Calculated properties

Compound	Space group	Functional	Result	observed
cubic BaZrO3	Pm-3m	r²SCAN	dω_max/dP 7.6 cm-1/GPa; Grueneisen coefficient of the highest-lying vibrational mode 2.50; smallest Gruneisen parameter of phonon modes at 50 cm-1 and above -0.78; bulk modulus B 163 GPa	-
Ba6 O8 Zr1	Fm-3m	r²SCAN	dω_max/dP 4.5 cm-1/GPa; Grueneisen coefficient of the highest-lying vibrational mode 0.66; smallest Gruneisen parameter of phonon modes at 50 cm-1 and above -0.9; bulk modulus B 80 GPa	-
P2 S6 Zr1	P42/m	r²SCAN	dω_max/dP 6.0 cm-1/GPa; Grueneisen coefficient of the highest-lying vibrational mode 0.22; smallest Gruneisen parameter of phonon modes at 50 cm-1 and above 0.01; bulk modulus B 23 GPa	-
Sb1 Se3 Si1	R-3	r2SCAN+rVV10	dω_max/dP 2.4 cm-1/GPa; Grueneisen coefficient of the highest-lying vibrational mode 0.11; smallest Gruneisen parameter of phonon modes at 50 cm-1 and above 0.1; bulk modulus B 25 GPa	-
alpha-As	-	r2SCAN+rVV10	dω_max/dP -5.9 cm-1/GPa; Grueneisen coefficient of the highest-lying vibrational mode -0.62; smallest Gruneisen parameter of phonon modes at 50 cm-1 and above -1.65; bulk modulus B 28 GPa	bulk modulus = 59 GPa
orthorhombic-I ZrO2	Pbca	r²SCAN	dω_max/dP 4.0 cm-1/GPa; Grueneisen coefficient of the highest-lying vibrational mode 1.13; smallest Gruneisen parameter of phonon modes at 50 cm-1 and above 0.36; bulk modulus B 224 GPa	bulk modulus = 220 GPa (orthorhombic-I, powder, isothermal, high-pressure phase, extrapolated to zero pressure, K' assumed 5, diamond anvil cell XRD)
CuAu-I ordered InGaAs2	P-4m2	r2SCAN+rVV10	dω_max/dP 4.3 cm-1/GPa; Grueneisen coefficient of the highest-lying vibrational mode 1.17; smallest Gruneisen parameter of phonon modes at 50 cm-1 and above -1.6; bulk modulus B 66 GPa	-
SrNiIn4	Cmcm	r²SCAN	dω_max/dP 5.7 cm-1/GPa; Grueneisen coefficient of the highest-lying vibrational mode 1.58; smallest Gruneisen parameter of phonon modes at 50 cm-1 and above 1.3; bulk modulus B 56 GPa	-
Fe3 O8 Rh1 Zn2	R-3m	r2SCAN+U	dω_max/dP 5.0 cm-1/GPa; Grueneisen coefficient of the highest-lying vibrational mode 1.45; smallest Gruneisen parameter of phonon modes at 50 cm-1 and above -1.1; bulk modulus B 189 GPa	-
beta-TeO3	-	r²SCAN	dω_max/dP 4.0 cm-1/GPa; Grueneisen coefficient of the highest-lying vibrational mode 0.50; smallest Gruneisen parameter of phonon modes at 50 cm-1 and above 0.19; bulk modulus B 104 GPa	-
Cr2 Ga1 V1	Ama2	r²SCAN	dω_max/dP 2.7 cm-1/GPa; Grueneisen coefficient of the highest-lying vibrational mode 1.05; smallest Gruneisen parameter of phonon modes at 50 cm-1 and above 0.51; bulk modulus B 104 GPa	-
Ag2 Cd1 Se2 Sn1 Te2	Fmm2	r2SCAN+rVV10	dω_max/dP 5.4 cm-1/GPa; Grueneisen coefficient of the highest-lying vibrational mode 1.24; smallest Gruneisen parameter of phonon modes at 50 cm-1 and above -1.1; bulk modulus B 48 GPa	-
As4 Cd1 Ge1 In2	I-42m	r2SCAN+rVV10	dω_max/dP 6.2 cm-1/GPa; Grueneisen coefficient of the highest-lying vibrational mode 1.49; smallest Gruneisen parameter of phonon modes at 50 cm-1 and above -0.4; bulk modulus B 62 GPa	-
Mg3Pt2Al	Fd-3m	r²SCAN	dω_max/dP 5.9 cm-1/GPa; Grueneisen coefficient of the highest-lying vibrational mode 1.85; smallest Gruneisen parameter of phonon modes at 50 cm-1 and above 0.6; bulk modulus B 109 GPa	-
B2 IrAl	Pm-3m	r²SCAN	dω_max/dP 2.8 cm-1/GPa; Grueneisen coefficient of the highest-lying vibrational mode 2.34; smallest Gruneisen parameter of phonon modes at 50 cm-1 and above 2.34; bulk modulus B 251 GPa	-
As1 Ca2 Mg1 P1	Cmc21	r²SCAN	dω_max/dP 9.2 cm-1/GPa; Grueneisen coefficient of the highest-lying vibrational mode 1.31; smallest Gruneisen parameter of phonon modes at 50 cm-1 and above 0.3; bulk modulus B 50 GPa	-
Bi12 O20 Sn1	I23	r²SCAN	dω_max/dP 5.7 cm-1/GPa; Grueneisen coefficient of the highest-lying vibrational mode 0.53; smallest Gruneisen parameter of phonon modes at 50 cm-1 and above -0.4; bulk modulus B 60 GPa	-
Sr6GaN5	P63/mcm	r²SCAN	dω_max/dP 9.0 cm-1/GPa; Grueneisen coefficient of the highest-lying vibrational mode 0.93; smallest Gruneisen parameter of phonon modes at 50 cm-1 and above 0.1; bulk modulus B 67 GPa	-
K2 O7 P2 Zn1	P42/mnm	r²SCAN	dω_max/dP 5.9 cm-1/GPa; Grueneisen coefficient of the highest-lying vibrational mode 0.24; smallest Gruneisen parameter of phonon modes at 50 cm-1 and above -0.1; bulk modulus B 51 GPa	-
Al2 As1 Sb1	I-42d	r2SCAN+rVV10	dω_max/dP 5.7 cm-1/GPa; Grueneisen coefficient of the highest-lying vibrational mode 1.03; smallest Gruneisen parameter of phonon modes at 50 cm-1 and above -1.4; bulk modulus B 66 GPa	-
rhombohedral BaTiO3	R3m	r²SCAN	dω_max/dP -4.1 cm-1/GPa; Grueneisen coefficient of the highest-lying vibrational mode -0.86; smallest Gruneisen parameter of phonon modes at 50 cm-1 and above -5.64; bulk modulus B 114 GPa	bulk modulus = 124 GPa (rhombohedral perovskite, 175 K, high-pressure neutron powder diffraction)
NH4Fe(HCO2)Cl2	C2/c	r2SCAN+U+rVV10	dω_max/dP 2.4 cm-1/GPa; Grueneisen coefficient of the highest-lying vibrational mode 0.02; bulk modulus B 21 GPa	-
Ge1 Ni8	I4/mmm	r²SCAN	dω_max/dP 2.7 cm-1/GPa; Grueneisen coefficient of the highest-lying vibrational mode 2.05; smallest Gruneisen parameter of phonon modes at 50 cm-1 and above 1.84; bulk modulus B 206 GPa	-
Ni3B	Cmcm	r²SCAN	dω_max/dP 2.9 cm-1/GPa; Grueneisen coefficient of the highest-lying vibrational mode 1.15; smallest Gruneisen parameter of phonon modes at 50 cm-1 and above 1.1; bulk modulus B 240 GPa	-